Simulation summary

The (11-20) surface of CaAlAs [P3m1] (5.9 Å film) was studied in r2SCAN, where its calculated electronic band gap equals 0.40 eV.

a (110)-oriented zinc-blende HgSe surface [F-43m] (15.5 Å film) was studied in MACE-MPA-0 (machine-learned potential), where its specific surface energy equals 0.13 J m-2.

Within PBE, intermetallic MgSnBi2 [R3m] is found to have an atomic volume of 38.5 Å³/atom.

Within PBEsol, intermetallic Li2CdPb [Fm-3m] is found to have a cell length a of 6.725 angstrom. When it is measured, a = 6.69 Å (diffraction).

Within PBE, a neutral W antisite on the Ta site (W_Ta) in TaWMoP3 (tantalum tungsten molybdenum phosphide) [P3m1] (24-atom cell, from the pure elements) is found to have a formation energy E_f of 0.97 eV.

A neutral S antisite on the Os site (S_Os) in pyrite-type OsS2 [Pa-3] (24-atom cell, S-rich) was studied in PBE, where its formation energy E_f equals 3.34 eV.

HfTiGeSi3 [C2] was studied in r²SCAN+D3(BJ)-ATM, where its formation energy per atom equals -0.48 eV atom⁻¹.

Within SevenNet-0 (machine-learned potential), InGaAsSb [R3m] is found to have a formation energy per atom of -0.20 eV atom⁻¹.

Within r2SCAN, a neutral vacancy on the Te sublattice (V_Te) (site 2 of 4) in W3MoS4Te4 [P3m1] (36-atom cell) is found to have a calculated HOMO-LUMO energy gap ΔEHL of 0.021 eV.

Within PBE, a (110)-oriented ordered LiMg0.5Cd0.5 surface [Fm-3m] (7.1 Å film) (remark: doubtful) is found to have a DOS near EF (about ±0.2 eV) of 0.475 states/eV per atom.

Cu2InAlO4 (copper indium aluminum oxide) [P-3m1] was studied in PBEsol (remark: doubtful), where its harmonic average of the effective mass of holes over crystal directions equals 3.206 m0.

ordered Mg0.5Zn0.5O [R3m] was studied in HSE06@PBE, where its calculated electronic band gap equals 3.46 eV. Experimentally, Mg0.5Zn0.5O (alloy, P63mc) has a band gap of 4.5 eV (film).

A neutral vacancy on the Al sublattice (V_Al) in zinc-blende AlP (54-atom cell) was studied in PBE+D3 (remark: doubtful: the moment doesn't fit the electron count, so bands are partly filled on this k-mesh), where its net magnetic moment of the simulation cell (spin only) equals 1.25 μB and its largest single-site spin moment (m_max) equals 0.099 μB.

Within PBE+D3(BJ), a neutral vacancy on the Cu sublattice (V_Cu) (site 2 of 2) in Cu2AlGaS4 (copper aluminum gallium sulfide) [I-4] (32-atom cell) (remark: doubtful: the moment doesn't fit the electron count, so bands are partly filled on this k-mesh) is found to have a net magnetic moment of the simulation cell (spin only) of 0.809 μB and a largest single-site spin moment (m_max) of 0.075 μB.

Within SCAN, rock-salt ScS [Fm-3m] (remark: doubtful: it includes the strain energy of another functional's geometry) is found to have a formation energy per atom of -2.15 eV atom⁻¹. As measured, it has a formation enthalpy of -413 kJ/mol, or -2.14 eV/atom (powder, 298 K, mass-loss Knudsen effusion).

Within rigid-ion Morse (force field), a (11-20)-oriented ordered Mg0.25Zn0.75O surface [P3m1] (6.5 Å film) is found to have a specific surface energy of 1.27 J m-2.

Within PBEsol, NaMnO2 (sodium manganese oxide) [P-1] is found to have a largest single-site spin moment (m_max) of 3.462 μB. Experiment gives it an ordered moment of 2.92 μB (for Mn, neutron powder diffraction).

Within PBEsol, AlBSbP [I212121] is found to have an atomic volume of 19.0 Å³/atom.

Within HSE06, the (100) surface of Al3As2Sb [Imm2] (8.3 Å film) is found to have an ionisation energy of 5.66 eV.

Within HSE06@PBE, a (11-20)-oriented ordered Mg0.5Cd0.5Se surface [P3m1] (8.5 Å film) is found to have an electron affinity (EA) of 3.71 eV.

ordered Ge0.5Si0.5O2 [P21/c] was studied in PBE, where its cell length a equals 5.168 angstrom, its b-axis length equals 4.367 angstrom and its lattice parameter c equals 5.168 angstrom.

Within PBE, AlRe3 [Fm-3m] is found to have an atomic volume of 14.6 Å³/atom.

ordered Si0.25Ge0.75 [P-4m2] was studied in GFN1-xTB (tight binding), where its atomic volume equals 23.7 Å³/atom.

Within SCAN, Mn2BiSbSe4I2 [Cm] (remark: doubtful: it includes the strain energy of another functional's geometry) is found to have a ΔE_mix vs. C2/m MnSbSe2I and C2/m MnBiSe2I of 0.390 meV per atom.

A sheet of HfSeTe [P-3m1] (4 layers) was studied in PBE+D3(BJ), where its E_vac − EF equals 4.75 eV.

Within HSE06@PBE, the (110) surface of Ta2O5 (tantalum oxide) [Cmmm] (14.9 Å film) is found to have a calculated min. direct gap of 4.706 eV. In the lab, bulk Ta2O5 (Amm2) shows a band gap of 4.0 eV (powder, diffuse reflectance).

A sheet of VS2 [P-3m1] (1 layer) was studied in PBE+D3(BJ), where its DOS near EF (about ±0.2 eV) equals 0.781 states/eV per atom.

a (010)-oriented alpha-PbO2-type GeO2 surface [Pbcn] (8.1 Å film) was studied in PBE0@PBE, where its electron affinity (EA) equals 5.90 eV.

A W substitutional on Mo (W_Mo) (site 1 of 3) in TiMo3CN3 [P3m1] (8.33% W) was studied in r2SCAN, where its DOS near EF (about ±0.4 eV) equals 0.471 states/eV per atom.

A (111) film of intermetallic Ag3Au (about 7 Å thick) was studied in PBEsol, where its E_vac − EF equals 4.82 eV.

Within PBEsol, a (010)-oriented ordered AlP0.75As0.25 surface [Cm] (5.9 Å film) is found to have a mean nearest-neighbour distance of 2.355 angstrom, a film thickness t from the outermost nuclear positions of 4.476 angstrom and a smallest interatomic separation of 2.320 angstrom.

The (001) surface of MoCrSi2 [P21] (4.7 Å film) was studied in r²SCAN+rVV10 (remark: doubtful: it includes the strain energy of another functional's geometry), where its specific surface energy equals 2.48 J m-2.